According to rev-vdW-DF2, Ru2PtNi (P2/m) has a D(E) averaged from about 0.2 eV below to about 0.2 eV above E$_F$ of 1.540 states/eV per atom and a mean Fermi speed of 3.043 10⁵ m/s.
At the DFT-PBEsol level, rhombohedral Pt$_3$Fe (R$\bar{3}$m) shows a V/N of 14.3 Å3/atom. Measurements on Pt3Fe (Pm-3m) find a volume of 14.42 Å³/atom (diffraction).
At the PET-OMAD-S (machine-learned potential) level, zircon-type LuPO$_4$ (I4$_1$/amd) (at 5 GPa) shows a V/N of 11.1 Å3/atom. Measurements on LuPO4 (I41/amd) at ambient pressure find a volume of 11.40 Å³/atom (diffraction).
According to DFT (LDA), ZrWSiN (R3m) has a D(E) averaged from about 0.2 eV below to about 0.2 eV above E$_F$ of 0.613 states/eV per atom and a mean Fermi speed of 3.559 10⁵ m/s.
According to DFT-PBEsol, Cd4HgTe5 (R3m) has a compression modulus of 42 GPa.
According to MACE-MPA-0 (machine-learned potential), rhombohedral Cr$_3$SnN (R$\bar{3}$m) has an E$_{form}$ of -0.14 eV atom⁻¹.
According to r2SCAN+rVV10, MgGe3Zn2O6 (P3m1) has an E$_{form}$ of -1.35 eV atom⁻¹.
According to SevenNet-l3i5 (machine-learned potential), monoclinic ordered Ta$_{0.25}$Nb$_{0.75}$S$_2$ (P2/m) has a lowest zone-center optical phonon frequency (negative if imaginary) of 37.13 cm^-1.
At the hybrid DFT (HSE06) level, an isolated sheet of NiO$_2$ shows a CBM depth below vacuum of 6.74 eV.
According to PET-MAD-S 1.6 (machine-learned potential), orthorhombic AgCu$_3$Ni$_2$Sn$_2$ (Amm2) ((010) in-plane biaxial strain of +3%, no out-of-plane cell relaxation) has an E$_{strained}$ − E$_{unstrained}$ of 19.73 meV atom⁻¹ and an average of the two in-plane principal stresses (tension taken as positive) of 6.880 GPa.
According to DFT-PBEsol, tetragonal ordered HfSn$_{0.5}$Si$_{0.25}$Ge$_{0.25}$O$_4$ (P$\bar{4}$m2) ([110] axis strained uniaxially by +0.8%) has a calculated electronic band gap of 3.22 eV.
According to SevenNet-0 (machine-learned potential), trigonal ordered Zn$_2$Ge$_{0.5}$Si$_{0.5}$O$_4$ (P3m1) has a lowest zone-center optical phonon frequency (negative if imaginary) of 12.11 cm^-1.